{"formula": "Cs2 O2 Pd1", "sg": "Immm", "xc": "DFT (PBEsol)", "formation energy [eV/atom]": -1.00}
{"formula": "Cu5 Pd3 Ru1", "sg": "Imm2", "xc": "SevenNet-0 (machine-learned potential)", "formation energy [eV/atom]": 0.05}
{"formula": "Eu3Bi2", "sg": "R-3c", "xc": "MACE-MPA-0 (machine-learned potential)", "remark": "doubtful: it relaxed to a cell whose proportions differ from the given one's by over 8%", "formation energy [eV/atom]": -0.71}
{"formula": "Nb1 Sb1 Zr2", "sg": "P4/mmm", "xc": "r2SCAN meta-GGA", "formation energy [eV/atom]": -0.45}
{"formula": "Ca1 Mg2 Ru1", "sg": "Cmcm", "xc": "SevenNet-l3i5 (machine-learned potential)", "formation energy [eV/atom]": -0.04}
{"formula": "CaAuP", "sg": "P63/mmc", "xc": "TM", "formation energy [eV/atom]": -0.84}
{"formula": "Fe5 Sn7", "sg": "I4mm", "xc": "DFT-LDA", "remark": "doubtful: it includes the strain energy of another functional's geometry", "formation energy [eV/atom]": 0.05}
{"formula": "Co3CuPtNi3", "sg": "Fmmm", "xc": "MACE-MPA-0 (machine-learned potential)", "formation energy [eV/atom]": 0.02}
{"formula": "Ti7AlN2", "sg": "Fm-3m", "xc": "MACE-MPA-0 (machine-learned potential)", "formation energy [eV/atom]": -0.90}
{"formula": "C1 S2 Sc4 Se1", "sg": "Cccm", "xc": "DFT (PBEsol)", "formation energy [eV/atom]": -1.57}
{"formula": "Ir7 V1", "sg": "P-6m2", "xc": "HSE06 hybrid DFT", "remark": "doubtful: it includes the strain energy of another functional's geometry", "formation energy [eV/atom]": -0.25}
{"formula": "Fe2 Ru9 Zn1", "sg": "P4/mmm", "xc": "rMS-RPBEl", "remark": "doubtful: it includes the strain energy of another functional's geometry", "formation energy [eV/atom]": 0.20}
{"formula": "KLiSn4Cl10", "sg": "I422", "xc": "r2SCAN meta-GGA", "formation energy [eV/atom]": -1.34}
{"formula": "Nb2 O9 Pb4", "sg": "P63/m", "xc": "vdW-DF-C09", "remark": "doubtful: it includes the strain energy of another functional's geometry", "formation energy [eV/atom]": -2.04}
{"formula": "Cu1 S2 Sc1", "sg": "R-3m", "xc": "mBEEF", "remark": "doubtful: it includes the strain energy of another functional's geometry", "formation energy [eV/atom]": -1.39}
{"formula": "Cu3 Ni1", "sg": "Pmm2", "xc": "AM05", "formation energy [eV/atom]": 0.03}
{"formula": "Al1 Pd6 Ta1", "sg": "P4/mmm", "xc": "SG4", "formation energy [eV/atom]": -0.62}
{"formula": "Sc2GeTe", "sg": "P-3m1", "xc": "BEEF-vdW", "remark": "doubtful: it includes the strain energy of another functional's geometry", "formation energy [eV/atom]": -0.87}
{"formula": "Al1 Ga1 Ta6", "sg": "P-6m2", "xc": "MACE-MPA-0 (machine-learned potential)", "formation energy [eV/atom]": -0.07}
{"formula": "As1 S1", "sg": "C2/c", "xc": "DFT-LDA", "remark": "doubtful: it includes the strain energy of another functional's geometry", "formation energy [eV/atom]": -0.14, "observed": "formation enthalpy -134.7 kJ/mol for As4S4, or -0.1745 eV/atom (298.15 K, fluorine bomb calorimetry)"}
{"formula": "Ag7In", "sg": "Fm-3m", "xc": "RPA@r2SCAN", "formation energy [eV/atom]": -0.06}
{"formula": "Al1 N4 Sc3", "sg": "P2/m", "xc": "DFT-LDA", "remark": "doubtful: it includes the strain energy of another functional's geometry", "formation energy [eV/atom]": -2.05}
{"formula": "Cu1 F8 Sr2", "sg": "C2/m", "xc": "SevenNet-0 (machine-learned potential)", "formation energy [eV/atom]": -2.61}
{"formula": "Co2 Ir1 Rh1 Zr4", "sg": "Amm2", "xc": "BEEF-vdW", "remark": "doubtful: it includes the strain energy of another functional's geometry", "formation energy [eV/atom]": -0.55}
{"formula": "Al1 Ni2 Pt1 Sc4", "sg": "R-3m", "xc": "MACE-MPA-0 (machine-learned potential)", "formation energy [eV/atom]": -0.67}
{"formula": "Cu4 Sc3 Si4", "sg": "Immm", "xc": "r2SCAN meta-GGA", "formation energy [eV/atom]": -0.65}
{"formula": "Ba5Hf4O13", "sg": "I4/mmm", "xc": "MACE-MPA-0 (machine-learned potential)", "formation energy [eV/atom]": -3.46}
{"formula": "O4 Sc2 Sr1", "sg": "C2/m", "xc": "r2SCAN meta-GGA", "remark": "doubtful: it includes the strain energy of another functional's geometry", "formation energy [eV/atom]": -3.46}
{"formula": "Zn2Pb2SSe2Te", "sg": "Amm2", "xc": "DFT (PBEsol)", "formation energy [eV/atom]": -0.36}
{"formula": "Mg5 Ni1 Pd4", "sg": "P4/mmm", "xc": "MACE-MPA-0 (machine-learned potential)", "remark": "doubtful: it relaxed to a cell whose proportions differ from the given one's by over 8%", "formation energy [eV/atom]": -0.62}
{"formula": "Cu1 K1 Se1", "sg": "P4/nmm", "xc": "DFT (PBEsol)", "formation energy [eV/atom]": -0.60}
{"formula": "As1 Bi1 Ga4 P1 Sb1", "sg": "Pm", "xc": "vdW-DF3-opt2", "remark": "doubtful: it includes the strain energy of another functional's geometry", "formation energy [eV/atom]": -0.12}